Calculated properties

r2SCAN+rVV10 predicts that Fe2Co3Ag3 in #99 (+1.5% axial strain along [001] at fixed cross-section) has a magnetic moment per atom of 1.42 μB/atom.
PBE+U gives Li4Ag2Mn2O7 in #5 a length of lattice vector a of 10.33 Å, a b lattice parameter of 6.160 Å, a lattice constant c of 5.312 Å and a ∠(a, c) of the conventional cell of 109.1 degrees.
PBE+SOC gives In5Sn in #155 (biaxial ε∥ = +2%, (0001) plane) (remark: doubtful) an energy relative to the unstrained structure of 2.260 meV atom⁻¹.
HSE06@PBE gives Cd3ZnS4 in P-43m (-1% biaxial strain in the (001) plane) a theoretical band gap of 2.31 eV.
LDA gives VCo3 in #139 a density of states N(E) averaged over approximately EF ± 0.2 eV of 1.323 states/eV per atom, an average Fermi velocity of 2.073 10⁵ m/s, a spin polarization ratio near the Fermi energy of 4.33 % and a maximum atom-resolved spin moment of 0.586 μB.
WC predicts that a two-dimensional (2D) nanosheet of B2PN (+1.6% uniaxial strain along the shortest lattice vector) has a theoretical band gap of 1.95 eV.
PBE gives fluorite-type CoSi2 in Fm-3m (at 12 GPa) a minimum optical phonon frequency ω_min at the Γ point (imaginary modes negative) of 364.3 1/cm.
r2SCAN predicts that CsCl-type MgSc (+2% axial strain along [110] at fixed cross-section) has a density of states N(E) averaged over approximately EF ± 0.2 eV of 1.081 states/eV per atom, an average Fermi velocity of 3.576 10⁵ m/s, an energy relative to the unstrained structure of 3.224 meV atom⁻¹ and a tension-positive uniaxial stress of 2.197 GPa.
PBEsol gives ordered Hf0.5Ti0.5O2 in #7 (-1.5% biaxial (010) strain at constant perpendicular cell length) (remark: doubtful) a harmonic mean of the directional hole effective masses of 3.056 m₀.
Experimentally, GaAs (F-43m) has a volume of 22.59 Å³/atom (diffraction). LDA predicts that 2H-GaAs has a mean atomic volume of 22.5 A^3/atom.
In the lab, unstrained ZnO (P63mc) shows a static permittivity of 9 (300 K, bulk material). PBEsol predicts that body-centered tetragonal ZnO (+3% biaxial (001) strain at constant perpendicular cell length) (remark: doubtful) has a static dielectric constant of 11.2.
PBE predicts that CdZnSi in #187 (under an applied pressure of 8 GPa) has a theoretical band gap of 0.00 eV.
PBEsol gives YAgSTe in #25 (+2% biaxial (001) strain at constant perpendicular cell length) a theoretical band gap of 0.21 eV.
Tersoff (force field) gives ordered Si0.5Ge0.5 in #164 (biaxial ε∥ = +3%, (0001) plane) a minimum optical phonon frequency ω_min at the Γ point (imaginary modes negative) of 57.63 1/cm.
In experiments on GeSb2Te4 (stable, layered, R-3m), the density is 6.467 g/cm³ (calculated from lattice parameters). r2SCAN gives GeSb2Te4 in #119 a length of lattice vector a of 6.079 Å, a lattice constant c of 12.04 Å, a crystallographic density Dx of 6.169 g cm⁻³, an average nearest-neighbour interatomic distance of 3.008 Å, a smallest first-neighbour distance of tellurium of 2.966 Å and a maximum first-shell bond length around tellurium of 3.055 Å.
SevenNet-0 (machine-learned potential) predicts that GeTiSe4 in #65 has a minimum optical phonon frequency ω_min at the Γ point (imaginary modes negative) of -71.55 1/cm.
optB88-vdW predicts that paraelectric LiNbO3 (uniaxial [1-100] strain of +1%) (remark: doubtful) has a me* of 0.57 m₀.
PBE predicts that Al2AsSb in R3m (+1.5% biaxial strain in the (0001) plane, other dimensions held) has a minimum optical phonon frequency ω_min at the Γ point (imaginary modes negative) of 61.85 1/cm.
PBE+D3(BJ) gives ordered Na0.5Li0.5H in #123 a harmonic mean of the directional hole effective masses of 0.665 m₀.
PBE gives In2GeSiO7 in #8 (+1.5% biaxial (100) strain at constant perpendicular cell length) an average nearest-neighbour interatomic distance of 1.786 Å, a smallest first-neighbour distance of indium of 2.140 Å and a maximum first-shell bond length around indium of 2.310 Å.
PBE gives NaHZnP2O7 in P-1 (-1.5% uniaxial strain along [100]) (remark: doubtful) a harmonic mean of the directional hole effective masses of 3.302 m₀.
revPBE predicts that ordered Mg0.25Cd0.75Se in #156 has a theoretical band gap of 0.98 eV.
WC predicts that a two-dimensional (2D) nanosheet of NbWSe4 (in the NbWS4 lattice) has a density of states N(E) averaged over approximately EF ± 0.2 eV of 0.658 states/eV per atom.
PBEsol gives BiFeO3 in #161 (biaxial ε∥ = -1%, (0001) plane) (remark: not the ground state) a strain perpendicular to the (0001) plane of 1.134 %.
PBE+U predicts that Gd2FeB4 in #72 has a magnetic moment per atom of 2.28 μB/atom.
PBE gives WMoS3Se in #156 (+1.6% biaxial (0001) strain at constant perpendicular cell length) (remark: doubtful: the gap is so narrow that the bands may be crossed or inverted) a theoretical minimum direct band gap of 0.610 eV.
rev-vdW-DF2 predicts that ordered ReS0.5Se1.5 in #8 has a heat of formation of -0.35 eV atom⁻¹.
PBE predicts that SmMn3FeSi in #191 has a length of lattice vector a of 5.249 Å and a lattice constant c of 7.583 Å.
PBE predicts that YCo4Ni in #187 (+4.5% [11-20]/[0001] shear strain) has an average nearest-neighbour interatomic distance of 2.464 Å, a smallest first-neighbour distance of yttrium of 2.825 Å and a maximum first-shell bond length around yttrium of 3.219 Å.
PBE predicts that TiHfCN in #160 (uniaxial [1-100] strain of +3.6%) has a density of states N(E) averaged over approximately EF ± 0.2 eV of 0.317 states/eV per atom, an average Fermi velocity of 6.205 10⁵ m/s, an energy relative to the unstrained structure of 18.49 meV atom⁻¹ and a tension-positive uniaxial stress of 14.34 GPa.
PBE+D3(BJ) predicts that LaLuAl2O6 in Pmma (-1.2% biaxial strain in the (010) plane) has a me* of 0.67 m₀.
rev-vdW-DF2 gives ordered Sn0.5Ge0.5O in #8 a heat of formation of -1.26 eV atom⁻¹.